Task: estimate the GGA-PBEsol result for YAgSeS (P3m1) ((1,1) superlattice).
Answer: bulk elastic modulus 67 GPa

Q: What does TASK give for ordered YAgTe₀.₅S₀.₅Se (Cm)?
A: The effective mass of electrons is 0.45 m0.

Task: estimate the LDA result for indium monosulfide (R-3m) ((0001) in-plane biaxial strain of -3%).
Answer: computed minimum vertical band gap 1.186 eV
In the lab, unstrained InS (Pnnm) shows a smallest direct gap of 2.44 eV (single crystal, 300 K, optical measurements).

Q: What does GGA-PBEsol give for Ir4Sn3Pb5 (P-43m)?
A: The transverse acoustic velocity v_T in polycrystalline form is 1.515 km/s and the θ_D^el is 179.0 K.

Q: What does PET-OMat-S (machine-learned potential) give for Co2FeZn (P4/mmm)?
A: The stiffness matrix element C44 is 126.2 GPa, the Poisson's ratio ν_H in the Hill approximation is 0.321, the longitudinal wave speed c_L in a polycrystal is 5.356 km/s, the transverse acoustic velocity v_T in polycrystalline form is 2.750 km/s and the θ_D^el is 405.1 K.

Task: estimate the PET-OMat-S (machine-learned potential) result for AuIn₃As₂Te₂ (P-4m2) (under 2 GPa).
Answer: atomic volume 31 Å3/atom

Q: What does GGA-PBEsol give for Co₃NiFe₄ (Im-3m)?
A: The bulk elastic modulus is 212 GPa.

Task: estimate the r2SCAN+rVV10 result for Fe7Ga (I4/mmm) (+3% biaxial strain in the (110) plane, other dimensions held).
Answer: net spin moment 2.3 μB/atom

Task: estimate the r²SCAN result for wolframite-type nickel tungstate ((100) in-plane biaxial strain of +3%) (remark: not the ground state).
Answer: atomic volume 11 Å3/atom
Experiment gives unstrained NiWO4 (P2/c) a volume of 10.65 Å³/atom (diffraction).

Q: What does HSE give for Au₆Cu (P4/mmm)?
A: The lowest zone-centre optic mode frequency (negative when imaginary) is 52.32 1/cm.

Task: estimate the rVV10 result for ordered PtS₀.₆SeTe₀.₄ (P3m1) (under 8 GPa) (remark: without LO-TO splitting).
Answer: top zone-centre optical mode 301 1/cm

Q: What does vdW-DF3-opt2 give for ordered Zr₀.₅Ti₀.₂₅Hf₀.₂₅N (P3m1)?
A: The ΔH_f is -1.9 eV per atom.

Q: What does MS1 give for ordered Na₀.₅K₀.₅In₀.₅Ga₀.₅F₃ (F-43m)?
A: The atomic volume is 15 Å3/atom.

Q: What does HISS+SOC give for SrRhZn (Imma)?
A: The average DOS within approximately ±0.2 eV of the Fermi level is 0.313 states/eV per atom.

Task: estimate the HSE result for Sr₃Al₂As₄ (C2/m).
Answer: computed band gap 0.8 eV

Task: estimate the PET-OMat-S (machine-learned potential) result for MgYPt₂Si₂ (P-3m1).
Answer: bulk elastic modulus 118 GPa

Q: What does HSE give for SrFePtP₂ (I-4m2)?
A: The bulk elastic modulus is 99 GPa.

Task: estimate the GGA-PBEsol result for HfMoC2 (R3m).
Answer: ΔH_f -0.5 eV per atom

Q: What does GGA-PBEsol give for Mo₃PdSe₈ (R-3)?
A: The lowest zone-centre optic mode frequency (negative when imaginary) is 80.65 1/cm.

Task: estimate the AM05 result for ordered Cd₀.₈Zn₀.₂Se (I-4m2).
Answer: hole effective mass (harmonic mean over directions) 0.185 m0

Task: estimate the HSE result for PdPbF₆ (R-3) (remark: doubtful: it relaxed to a cell whose proportions differ from the given one's by over 8%).
Answer: computed band gap 3.7 eV

Q: What does vdW-DF give for AsTaO₄ (Cmc2₁)?
A: The ΔH_f is -2.2 eV per atom.

Q: What does GGA-PBEsol give for MgSc₂Ir (Fm-3m)?
A: The average DOS within approximately ±0.2 eV of the Fermi level is 0.805 states/eV per atom, the Fermi velocity averaged over the Fermi surface is 2.914 10⁵ m/s, the isotropically averaged Drude plasma energy is 3.557 eV and the mean ρ_0 × λ over crystal directions is 12.63 10⁻¹⁶ Ω m².

Task: estimate the GGA-PBEsol result for BeZn2STe2 (P63mc) (-1.5% biaxial strain in the (11-20) plane).
Answer: computed minimum vertical band gap 0.459 eV

Task: estimate the HSE12s result for AgCoP (F-43m).
Answer: computed band gap 0.0 eV

Task: estimate the GGA-PBEsol result for VPt₂Ga (Fm-3m) (at the lattice parameters of VNi₂Ga).
Answer: ⟨d_NN⟩ 2.479 Å and avg. NN distance at the Pt site (8 neighbors) 2.479 Å

Task: estimate the HSE result for Sn₅Pb₃Si₂ (Cm).
Answer: average DOS within approximately ±0.2 eV of the Fermi level 0.067 states/eV per atom

Task: estimate the HSE result for YMgAl (Imma).
Answer: computed band gap 0.0 eV

Task: estimate the LDA result for Y₄Ga₂Al (R-3m).
Answer: ΔH_f -0.4 eV per atom

Task: estimate the HSE result for Y₂Sc₂AlN₅ (R3m) (+2% axial strain in the [1-100] direction).
Answer: lowest zone-centre optic mode frequency (negative when imaginary) 102.2 1/cm

Q: What does HSE give for VZn₃Ga₃ (R-3m)?
A: The average DOS within approximately ±0.2 eV of the Fermi level is 0.223 states/eV per atom.

Q: What does TPSSh give for Pb₂SnSTe₂ (P3m1) ((0001) in-plane biaxial strain of +1.6%)?
A: The atomic volume is 31 Å3/atom.